Simulation summary

formula & space group & system & experimental value & method & cell volume per atom [Å3/atom] \\
\hline
HfAs & Fm-3m & - & - & PET-OMat-S (machine-learned potential) & 19.9 \\
In1 N2 Sc1 & #5 & - & - & SevenNet-0 (machine-learned potential) & 12.2 \\
La1 Pt5 & #191 & - & volume = 18.42 Å³/atom (diffraction) & PBEsol & 18.3 \\
C5 Nb1 Ta4 & #166 & -1% uniaxial strain along [0001] & - & PBE & 11.2 \\
O2 Pb1 & #136 & - & volume = 13.88 Å³/atom (diffraction) & PW91 & 16.2 \\
Sn3GeSi2N8 & Pm & -2.4% biaxial strain in the (001) plane & - & PBEsol & 13.0 \\
Zn5SSe2Te2 & R3m & - & - & SevenNet-l3i5 (machine-learned potential) & 25.3 \\
CsRbSnF6 & P3m1 & - & - & PBEsol & 18.1 \\
zincblende InP & #216 & - & volume = 25.41 Å³/atom (diffraction) & PBE & 26.5 \\
W3Mo & P2/m & -0.75% uniaxial strain along [100] & - & LDA & 15.4 \\
Cu1 Zr1 & #8 & -1.5% biaxial strain in the (010) plane & - & MACE-MPA-0 (machine-learned potential) & 17.6 \\
rutile NbO2 & #136 & - & NbO2 (I41/a): volume = 11.68 Å³/atom (diffraction) & PBEsol & 11.6 \\
Li2VNbO6 & R3 & - & - & PBE & 10.3 \\
D019 Ti3Sn & #194 & at 12 GPa & - & PET-OMAD-S (machine-learned potential) & 15.9 \\
Si4 Ti1 Zr1 & #22 & +1% uniaxial strain along [001] & - & PET-MAD-S 1.6 (machine-learned potential) & 15.4 \\
Co1 Fe14 Ni1 & #65 & +1% biaxial strain in the (001) plane & - & EAM (force field) & 11.8 \\
alpha-CsSnI3 & - & - & CsSnI3 (Pnma): volume = 43.59 Å³/atom (300 K, diffraction) & r²SCAN & 47.9 \\
Cs2 I3 Rb1 & #139 & +1.5% uniaxial strain along [001] & - & PBEsol & 54.3 \\
Ti3Ta5C4 & P3m1 & -1% uniaxial strain along [0001] & - & PET-MAD-S 1.6 (machine-learned potential) & 13.3 \\
As3 Ga4 P1 & #38 & -3% biaxial strain in the (001) plane & - & PET-OMat-S (machine-learned potential) & 22.2 \\
L10 PtFe & P4/mmm & - & volume = 13.80 Å³/atom (diffraction) & PBEsol & 13.4 \\
Hf1 O4 V1 & #123 & - & - & PBEsol & 9.6 \\
half-Heusler LiAuSb & - & - & - & LDA & 20.5 \\
Cd1 Pb5 S4 Se2 & #38 & - & - & LDA & 24.9 \\